Calculated properties

| Compound | Space group | System | Method | Remark | Result | experiment |
|---|---|---|---|---|---|---|
| UCu₂As₂ | P3̄m1 | - | r2SCAN | - | density of states N(E) averaged over approximately E_F ± 0.2 eV 0.422 states/eV per atom; spin polarization P close to the Fermi level 64.72 %; max. atomic spin moment m_s 2.208 μB | - |
| ZrS | F-43m | - | GFN1-xTB (tight binding) | - | volume per atom 26.0 A^3/atom | ZrS (P4/nmm): volume = 19.88 Å³/atom (diffraction) |
| Y₃ScGeBiSe₂ | Pm | - | r2SCAN | - | mean Se-site bond distance (CN = 6) 2.963 Å | - |
| InGaO₃ | C2/c | - | HSE06 | - | calculated smallest direct gap 3.335 eV | InGaO3 (β-Ga2O3 type, C2/m): band gap = 3.3 eV (approximate) |
| cubic Laves phase HfNi₂ | - | - | PBEsol | - | formation enthalpy -0.51 eV per atom | - |
| Sn3PbTe4 | Pm-3m | - | M08-HX | - | calculated smallest direct gap 2.732 eV | - |
| GaSeBr7 | Pc | -1% uniaxial strain along [100] | HSE06+D3(BJ) | - | calculated E_g 3.14 eV | - |
| ScSiTe₃ | P3̄1m | - | SCAN+rVV10 | - | effective mass of electrons 0.51 m_0 | - |
| W₅SiN₆ | P3m1 | - | rVV10 | doubtful: it includes the strain energy of another functional's geometry | formation enthalpy -0.25 eV per atom | - |
| Sc₂Se₂Te | Immm | - | PET-OMat-S (machine-learned potential) | without LO-TO splitting | highest optical phonon frequency at Γ 244 cm^-1 | - |
| NbSTe | Cm | at 3 GPa | HSE06 | doubtful: the average over energy may be far from the value at the Fermi level itself, and can even change the other way | density of states N(E) averaged over approximately E_F ± 0.4 eV 0.450 states/eV per atom | - |
| YScGe₂O₇ | C2 | - | r2SCAN | - | formation enthalpy -2.84 eV per atom | - |
| CuBSSe | Cc | - | TASK | - | hole effective mass m_h* harmonically averaged over directions 0.453 m_0; median photon energy hν for optical transitions 6.343 eV | - |
| Zn6S2SeTe3 | P3m1 | - | r2SCAN | - | calculated smallest direct gap 0.786 eV | - |
| CsErO₂ | R3̄m | - | MACE-MPA-0 (machine-learned potential) | - | VRH shear modulus G 46.27 GPa; Hill-averaged Young's modulus 116.4 GPa; stiffness matrix element C11 182.0 GPa; stiffness matrix element C12 53.81 GPa; stiffness matrix element C13 31.03 GPa; stiffness matrix element C33 137.5 GPa | - |
| orthorhombic TaNi₃ | - | +2% uniaxial strain along [100] | r2SCAN | - | volume per atom 12.1 A^3/atom | unstrained TaNi3 (Pmmn): volume = 12.22 Å³/atom (diffraction) |
| Mo₇Co₆ | R3̄m | - | PBEsol | - | volume per atom 12.7 A^3/atom | - |
| Cu3AsSe4 | Pm | - | PET-OMat-S (machine-learned potential) | - | lowest Γ-point phonon frequency excluding acoustic modes (imaginary reported as negative) 27.85 cm^-1 | - |
| BaPbAs | P21/m | - | r2SCAN | - | density ρ 6.809 g/cm³; mean NN distance 3.056 Å; lattice constant a 4.646 Å; lattice constant b 4.307 Å; c-axis lattice parameter 10.48 Å; β (conventional cell) 102.8 deg | - |
| A15 Nb | - | - | r2SCAN | - | bulk modulus B_0 170 GPa | Nb (bcc, Im-3m): bulk modulus = 170.3 GPa (polycrystal, 298 K) |
| RhIn₃ | P4₂/mnm | at 6 GPa | r2SCAN | - | density of states N(E) averaged over approximately E_F ± 0.4 eV 0.253 states/eV per atom | - |
| HfSi | Fm3̄m | - | rSCAN | - | density of states N(E) averaged over approximately E_F ± 0.2 eV 0.244 states/eV per atom; mean Fermi speed 4.702 10⁵ m/s | - |
| AuIn₂ | Fm3̄m | +5.4% shear strain between [001] and [110] | r²SCAN+SOC | - | shear stress 1.740 GPa | - |
| Sr₅Co₂TaO₁₀ | P1 | - | PBE+U | - | calculated band gap on the k-point mesh, which may exceed the true gap (0 if below 0.1 eV) 0.31 eV | - |
| rhombohedral KNbO3 | R3m | -4.5% biaxial strain in the (11-20) plane | r²SCAN+D3(BJ) | - | total energy per atom referenced to zero strain 54.46 meV atom⁻¹; half-trace of the in-plane stress tensor (compression negative) -17.04 GPa | - |
| Y₃Pd₄As₄ | Immm | - | PBEsol | - | volume per atom 18.9 A^3/atom | - |
| Pb₂Te₃ | C2/c | - | PBEsol | - | lattice constant a 10.90 Å; lattice constant b 6.683 Å; c-axis lattice parameter 9.574 Å; density ρ 8.017 g/cm³; mean NN distance 3.030 Å; β (conventional cell) 108.7 deg | - |
| CdHgSSe | P3m1 | -0.8% biaxial strain in the (0001) plane | TPSS | - | calculated E_g 0.00 eV | - |
| BaMgPb | P4/nmm | - | rVV10 | - | volume per atom 35.0 A^3/atom | - |
| Mn5FePt2Ni8 | P-1 | - | HSEsol | - | net magnetic moment μ 1.85 Bohr magnetons per atom | - |
| Ti₂FeN | P6₃/mmc | on the lattice of Hf2FeN | LDA | - | density of states N(E) averaged over approximately E_F ± 0.2 eV 0.856 states/eV per atom; spin polarization P close to the Fermi level -4.89 %; max. atomic spin moment m_s 1.669 μB; magnetocrystalline anisotropy energy (MAE, easy axis positive) -0.086 meV atom⁻¹; magnetocrystalline anisotropy constant K (K > 0 for an easy axis) -1.032 MJ/m³; orbital magnetic moment μ_L of the most magnetic species 0.071 μB | - |
| Ga2Al3BAs6 | Cm | +1.2% biaxial strain in the (010) plane | M08-SO | - | calculated E_g 3.37 eV | - |